{"formula": "In5AlAs4P2", "sg": "P1", "xc": "PET-OMAD-S (machine-learned potential)", "G_Hill [GPa]": 27.47, "Young's modulus E in the Hill approximation [GPa]": 71.26, "highest Γ-point phonon frequency of the simulation cell [1/cm]": 383.1, "ΔH_mix relative to In5AlAs6 (R3) and In5AlP6 (R3) [meV per atom]": 2.666, "Poisson's ratio (Voigt–Reuss–Hill average)": 0.297, "HV (empirical estimate) [GPa]": 4.148}
{"formula": "Ag1 Cu1 (001) surface", "sg": "Cmmm", "case": "film thickness 9.6 Å", "xc": "r2SCAN", "workfunction [eV]": 4.13}
{"formula": "YPd2Si", "sg": "Pnma", "xc": "r2SCAN", "ΔEf [eV atom⁻¹]": -1.02}
{"formula": "Bi1 Pd4 Pt1", "sg": "C2/m", "case": "point defect Pb_{Bi}, on 1 of 6 sublattice sites", "xc": "r2SCAN", "substitution energy E_sub [eV]": -0.14}
{"formula": "Cr1 Rb1 Se4 Sn1", "sg": "Pm", "case": "neutral point defect V_{Se} (site 2 of 4), cell size N_atoms = 28", "xc": "HSE06", "calculated energy gap between occupied and unoccupied states [eV]": 0.069, "net spin magnetic moment per cell [μ_B]": 10, "max. atomic spin moment ms [μ_B]": 3.179}
{"formula": "Pt3 S3 Se7 Sn2", "sg": "P3m1", "case": "neutral point defect V_{Se} (site 3 of 7), 45-site supercell, all Δμ = 0 relative to the elemental phases", "xc": "PET-MAD-S 1.6 (machine-learned potential)", "remark": "doubtful: it includes the strain energy of another functional's geometry", "formation enthalpy [eV]": 1.35}
{"formula": "Ca1 Pt1 Ru1 Si2", "sg": "I-4m2", "case": "point defect Al_{Si}, on 1 of 10 sublattice sites", "xc": "rMS-RPBEl", "D(E) averaged from about 0.4 eV below to about 0.4 eV above EF [states/eV per atom]": 0.353}
{"formula": "In1 N4 Sc1 Y2", "sg": "R3m", "case": "point defect Si_{In}, on 1 of 4 sublattice sites", "xc": "r2SCAN", "substitution energy E_sub [eV]": 0.17}
{"formula": "Hf2NiAg3", "sg": "P4mm", "case": "(110) surface, 9.7 Å film", "xc": "LDA", "remark": "doubtful: it includes the strain energy of another functional's geometry", "γ_surf [J/m^2]": 1.70}
{"formula": "Ge1 Pd3 Sr2", "sg": "R-3m", "case": "neutral point defect Ge_{Pd}, 24-site supercell, all Δμ = 0 relative to the elemental phases", "xc": "SevenNet-0 (machine-learned potential)", "formation enthalpy [eV]": 0.52}
{"formula": "B2 Pb1 Se4 (100) surface", "sg": "I422", "case": "film thickness 14.8 Å", "xc": "TASK", "E_vac − E_CBM [eV]": 3.19}
{"formula": "Al5 As4 In1 P2", "sg": "P1", "case": "point defect S_{As} (site 1 of 4), on 1 of 8 sublattice sites", "xc": "r2SCAN", "unit cell dimension a [Å]": 4.024, "lattice parameter b [Å]": 6.545, "length of lattice vector c [Å]": 10.53, "mean dopant–neighbour distance over the 4 closest atoms [Å]": 2.453, "relative variation of the volume per atom [%]": -0.789}
{"formula": "KIrSe2", "sg": "R-3m", "case": "(11-20) surface, 7.7 Å film", "xc": "TASK", "E_vac − E_CBM [eV]": 2.50}
{"formula": "C15b MgLaNi4", "case": "neutral point defect V_{Mg}, cell size N_atoms = 24", "xc": "LDA", "D(E) averaged from about 0.4 eV below to about 0.4 eV above EF [states/eV per atom]": 0.928}
{"formula": "C1 Se3 Te4 Y8", "sg": "R-3m", "case": "neutral point defect C_{Se}, 32-site supercell, all Δμ = 0 relative to the elemental phases", "xc": "MACE-MPA-0 (machine-learned potential)", "formation enthalpy [eV]": 2.66}
{"formula": "As6 Ta5 W1", "sg": "Amm2", "xc": "HSE06", "remark": "doubtful: it includes the strain energy of another functional's geometry", "ΔH_mix relative to WAs (Cmcm) and TaAs (Cmcm) [meV per atom]": -7.482}
{"formula": "Ag2 Ca3 F8 (001) surface", "sg": "P2/m", "case": "film thickness 9.6 Å", "xc": "HSE03+SOC", "calculated band gap Eg [eV]": 4.14}
{"formula": "Al1 In3 N2 P2", "sg": "Amm2", "case": "neutral point defect V_{P}, cell size N_atoms = 32", "xc": "r2SCAN", "net spin magnetic moment per cell [μ_B]": 0.988, "max. atomic spin moment ms [μ_B]": 0.076}
{"formula": "Au12 In1 Pd3", "sg": "P4/mmm", "case": "point defect Zn_{Pd} (site 1 of 2), on 1 of 6 sublattice sites", "xc": "HSE06", "substitution energy E_sub [eV]": -0.14}
{"formula": "Cu3Au-type TiPt3", "case": "point defect Fe_{Ti}, on 1 of 8 sublattice sites", "xc": "r2SCAN", "unit cell dimension a [Å]": 3.916, "mean dopant–neighbour distance over the 12 closest atoms [Å]": 2.779, "relative variation of the volume per atom [%]": -0.369}
{"formula": "AcBr2I", "sg": "Cmcm", "xc": "r2SCAN+SOC", "electron effective mass m* [mₑ]": 0.65}
{"formula": "Li2 Mn1 Se4 Sn1", "sg": "I-4", "case": "point defect Sb_{Mn}, on 1 of 4 sublattice sites", "xc": "r2SCAN", "remark": "doubtful: the moment doesn't fit the electron count, so bands are partly filled on this k-mesh", "net spin magnetic moment per cell [μ_B]": 4.343, "max. atomic spin moment ms [μ_B]": 4.428}
{"formula": "Sb3 Sc4 Se1", "sg": "Pmm2", "case": "point defect Te_{Se}, on 1 of 4 sublattice sites", "xc": "LDA", "D(E) averaged from about 0.4 eV below to about 0.4 eV above EF [states/eV per atom]": 0.410}
{"formula": "Ag1 Au1 In1 Y1 (110) surface", "sg": "F-43m", "case": "film thickness 9.7 Å", "xc": "r2SCAN", "D(E) averaged from about 0.2 eV below to about 0.2 eV above EF [states/eV per atom]": 0.508}
{"formula": "Nb1 Si1 Zr1 (010) surface", "sg": "Pnma", "case": "film thickness 3.6 Å", "xc": "PBEsol", "workfunction [eV]": 3.48}
{"formula": "BaAuZnIn", "sg": "R3m", "xc": "PBEsol", "elastic tensor component C13 [GPa]": 28.16, "elastic tensor component C33 [GPa]": 62.72, "elastic tensor component C44 [GPa]": 12.98, "Poisson's ratio (Voigt–Reuss–Hill average)": 0.328, "longitudinal sound speed in the polycrystalline material [km s⁻¹]": 3.037, "S-wave velocity of the polycrystalline material [km s⁻¹]": 1.536}
{"formula": "Bi1 Ca1 I1 O2 (110) surface", "sg": "Cmcm", "case": "film thickness 20.9 Å", "xc": "HSE06", "ionization potential [eV]": 6.03}
{"formula": "Mg3Cd4S6Se", "sg": "Cm", "case": "Au substituting for Cd (site 1 of 4), 1 in 8", "xc": "r2SCAN+rVV10", "net spin magnetic moment per cell [μ_B]": 1, "max. atomic spin moment ms [μ_B]": 0.269}
{"formula": "Ag1 Pd1 Zr1", "sg": "P4/nmm", "case": "vanadium-on-zirconium substitution, on 1 of 8 sublattice sites", "xc": "r2SCAN+SOC", "substitution energy E_sub [eV]": 1.09}
{"formula": "MnRhP", "sg": "Pnma", "xc": "PET-OMat-S (machine-learned potential)", "bulk elastic modulus [GPa]": 171, "observed": "MnRhP (P-62m): bulk modulus = 213.5 GPa (high-pressure X-ray diffraction)"}
{"formula": "KGaH2", "sg": "Cmcm", "case": "(001) surface, 9.0 Å film", "xc": "HISS", "remark": "doubtful: it includes the strain energy of another functional's geometry", "γ_surf [J/m^2]": 0.60}
{"formula": "Cu1 F6 Pt1 (10-10) surface", "sg": "R-3", "case": "film thickness 5.8 Å", "xc": "r2SCAN+rVV10", "net magnetic moment μ [μB per atom]": 0.12}